Calculated properties

[DFT-LDA] ScGeBiSe4, two-dimensional structure: hole effective mass (harmonic mean over directions) = 0.391 m0
[DFT (PBEsol)] LaSc4InN6 in C2/m: hole effective mass (harmonic mean over directions) = 0.505 m0
[optB86b-vdW] HfW2Si6 in C222: calculated band gap Eg = 0.00 eV
[r2SCAN meta-GGA] Sr2ZrRuO6 in I4/m: unit-cell parameter a = 5.667 Å, c-axis lattice parameter = 8.123 Å, mass density = 5.901 g/cc, nearest-neighbor distance averaged over all atoms = 2.125 Å, shortest Zr nearest-neighbour distance = 2.072 Å, longest Zr bond length in the first coordination shell = 2.074 Å
[PET-OMat-S (machine-learned potential)] PbCdSe2 in P3m1: volume per atom = 34.9 Å^3/atom
[DFT (PBEsol)] HgZnSeTe in R3m, biaxially strained by -1% in the (10-10) plane: volume per atom = 28.1 Å^3/atom
[HSE06 hybrid DFT] YSc2InN4 in R-3m, uniaxial strain ∥ [0001]: -1.2%: calculated band gap Eg = 1.76 eV
[HSE06 hybrid DFT] Cs2Pt in P63/mmc: calculated direct band gap = 2.577 eV
[PET-OMAD-S (machine-learned potential)] WSiC2 in R3m: bulk modulus = 230 GPa
[rigid-ion Morse (force field)] Zr3TiO8 in P-4m2 (remark: doubtful): volume per atom = 10.8 Å^3/atom
[DFT (PBEsol)] BaVSe3 in P63/mmc, non-spin-polarized: volume per atom = 23.5 Å^3/atom; vs experiment: BaVSe3 (P63/mmc): volume 24.87 Å³/atom (diffraction)
[GFN1-xTB (tight binding)] Co3PdSi4 in R3: lowest optical phonon frequency at Γ (imaginary shown as negative) = 121.2 cm^-1
[SevenNet-l3i5 (machine-learned potential)] Ru2NiAl3 in Cmmm, +0.75% biaxial strain in the (001) plane: volume per atom = 13.3 Å^3/atom
[HSE06+SOC] GeSSe, two-dimensional structure (remark: doubtful): ionization energy = 6.38 eV
[DFT-LDA] InGaSb2 in Ima2: energy relative to the ordered P-4m2 structure = 3.238 meV atom⁻¹
[r2SCAN meta-GGA] CaCdAsI in Pmm2, at 1 GPa: effective mass of electrons = 0.22 m0